| compound | space group | system | method | remark | net magnetization [μB per atom] | lab value |
|---|---|---|---|---|---|---|
| Ir-Fe compound Ir4Fe | R-3m, #166 | - | PBEsol | - | 0.48 | - |
| NaFeO6Br | P312, #149 | in the NaFeO6I lattice | PBEsol+SOC | - | 0.22 | - |
| Mn-Rh-Bi compound MnRhBi | F-43m, #216 | - | HSE06 | - | 1.41 | - |
| V-Au compound V3Au2 | I4/mmm, #139 | in the Ta3Au2 lattice | r2SCAN | doubtful | 0.32 | - |
| Cd2MnS3 (cadmium manganese sulfide) | P6_3mc, #186 | biaxial ε∥ = +3%, (11-20) plane | PBE0 | not the ground state | 0.83 | - |
| Fe3MnB2 | Fmm2 | - | HSE06 | - | 1.86 | - |
| YMnSi (yttrium manganese silicide) | P4/nmm, #129 | - | WC | - | 0.62 | - |
| Nb-Cu-Co compound NbCuCo4 | F-43m, #216 | - | LDA | - | 0.46 | - |
| MnHfO3 (manganese hafnium oxide) | R-3, #148 | - | vdW-DF2 | - | 0.00 | - |
| H4CuO2Br2 | C2/m | - | PBEsol | not the ground state | 0.11 | - |
| InMnP (indium manganese phosphide) | P4/nmm, #129 | in the MgMnP lattice | LDA | doubtful: it relaxed to a cell whose proportions differ from the given one's by over 8% | 0.00 | - |
| ZrIrCoAl | F-43m | +2.4% biaxial strain in the (001) plane | BEEF-vdW | - | 0.25 | - |
| CaRhCoP2 (calcium rhodium cobalt phosphide) | I-4m2, #119 | [110]–[001] shear strain: +3% | PBEsol | - | 0.11 | - |
| Sr2CoO2Cl2 | I4/mmm | - | BLYP | - | 0.35 | - |
| ScMnAsO | P4/nmm | - | HISS | - | 1.18 | - |
| AlV3O6 (aluminum vanadium oxide) | R3, #146 | - | HSE06 | not the ground state | 0.60 | - |
| CuNiGe3O8 | Cm | - | LDA+U+SOC | - | 0.23 | - |
| VHfTaO6 (vanadium hafnium tantalum oxide) | P4_2nm, #102 | - | HSE06 | - | 0.22 | - |
| Ni-Cu compound Ni2Cu | P-3m1, #164 | - | HISS | - | 0.72 | - |
| Zr-Ti-Co-Sn compound Zr2TiCo6Sn3 | Immm, #71 | - | BEEF-vdW | - | 0.50 | - |
| Pt-Ni-Ga compound Pt2NiGa | P4/mmm, #123 | [001]–[100] shear strain: +4.5% | r2SCAN | - | 0.22 | - |
| MnAl2Te4 (manganese aluminum telluride) | I-42m, #121 | [001]–[110] shear strain: +3.38% | PBEsol | - | 0.00 | - |
| V-Au compound VAu | P4/nmm, #129 | in the TiAu lattice | N12 | - | 0.25 | - |
| Cs2CoClF5 | I4mm | - | WC | - | 0.11 | - |
| Mg4MnRu3Al4 | Immm | - | PBEsol | - | 0.23 | - |
| tau-manganese aluminum | - | under uniaxial strain of -0.5% in the [100] direction | HISS | - | 2.04 | - |
| Ti-Ta-Co-Al compound TiTaCoAl5 | P4/mmm, #123 | in the TiTaNbAl5 lattice | r2SCAN | - | 0.49 | - |
| FeCo2PtB2 | Fmm2 | - | r2SCAN | - | 0.93 | - |
| Fe-Co compound FeCo | Amm2, #38 | - | AM05 | doubtful: the cells may be in different spin or electronic states, so their differences needn't come from the stated change | 0.00 | FeCo (ordered CsCl type, Pm-3m): saturation moment per atom = 2.5 μB (298 K, atomically ordered, approximate value) |
| NiSn | P63/mmc | on the lattice of PtSn | rSCAN | - | 0.00 | - |
| VSe (vanadium(II) selenide) | P6_3/mmc, #194 | - | r2SCAN-L | not the ground state | 1.42 | - |
| Mn-Fe-Al compound MnFeAl2 | P4/mmm, #123 | biaxial ε∥ = -1%, (100) plane | PBEsol | - | 0.61 | unstrained MnFeAl2 (alloy, Pm-3m): saturation moment per atom = 0.44 μB (2 K, SQUID) |